Simulation summary

Within GGA-PBEsol, a sheet of BiSbSeTe2 (+1% biaxial strain in its plane) is found to have a calculated band gap E_g of 0.7 eV.
Within PET-MAD-S 1.6 (machine-learned potential), δ-MoN (#186) (at 10 GPa) is found to have a volume per atom of 10 A^3/atom. When MoN (P63mc) at ambient pressure is measured, the volume is 10.01 Å³/atom (diffraction).
Within MACE-MPA-0 (machine-learned potential), molybdenum iron phosphide (MoFeP₂) (#164) (remark: without LO-TO splitting) is found to have a maximum zone-center phonon frequency (no LO-TO splitting) of 358 1/cm.
NbW₃S₃Se₅ (#8) (-1% uniaxial strain along [001]) was studied in PBE+D3(BJ), where its energy relative to the unstrained structure equals 1.131 meV per atom and its uniaxial stress (tension positive) equals -1.930 GPa.
A 2D sheet of cadmium fluoride (CdF₂) (+3% biaxial strain in its plane) was studied in r²SCAN, where its calculated smallest direct gap equals 4.522 eV.
Within GGA-PBEsol, tantalum tungsten nitride (TaWN₂) (#174) is found to have a formation energy per atom of -0.8 eV/atom.
Within PW91, intermetallic FePt₃ (#123) (at 3 GPa) is found to have a net spin moment of 0.0 μB per atom. In the lab, Fe0.25Pt0.75 (alloy, Fm-3m) at ambient pressure shows a saturation moment per atom of 0.94 μB (4.2 K, magnetization).
InGaAl2N4 (P3m1) (+2% uniaxial strain along [0001]) was studied in GGA-PBE, where its volume per atom equals 12 A^3/atom.
Within GGA-PBE, WAsSe₄ (#88) is found to have a DOS within ~0.4 eV of E_F of 0.575 states/eV per atom.
calcium tin oxide (CaSnO₃) (#160) was studied in WC (remark: doubtful: it includes the strain energy of another functional's geometry), where its total energy with respect to the Pm-3m structure equals -25.14 meV per atom.
Within GGA-PBEsol, intermetallic LaCu₃Pt₂ (#191) (-1.6% uniaxial strain along [1-100]) is found to have a DOS within ~0.2 eV of E_F of 0.270 states/eV per atom, an energy relative to the unstrained structure of 2.089 meV per atom and a uniaxial stress (tension positive) of -2.498 GPa.
lithium silver chloride (LiAgCl₂) (#166) (-2% uniaxial strain along [0001]) was studied in PBE0@PBE, where its calculated band gap E_g equals 4.9 eV.
In₂Ga₂P₃As (#25) (+2% uniaxial strain along [100]) was studied in LDA, where its calculated smallest direct gap equals 0.504 eV.
Within GGA-PBEsol, HfTi3O8 (C222) (+0.75% uniaxial strain along [100]) is found to have a longest Ti bond length in the first coordination shell of 2.046 Å and a ⟨ε_⊥⟩ of -0.318 %.
potassium niobium sulfide (KNbS₃) (#160) was studied in GGA-PBEsol, where its formation energy per atom equals -1.0 eV/atom.
Within r²SCAN, hafnium niobium oxide (Hf₃NbO₈) (#115) (-1.6% biaxial strain in the (110) plane) is found to have an a-axis lattice constant of 3.544 Å, a unit cell dimension c of 10.11 Å, a volumetric mass density of 9.895 g/cc, a mean distance to the closest neighbouring atom of 2.047 Å, a shortest Nb–X distance (X in the first shell) of 2.034 Å and a longest Nb bond length in the first coordination shell of 2.034 Å.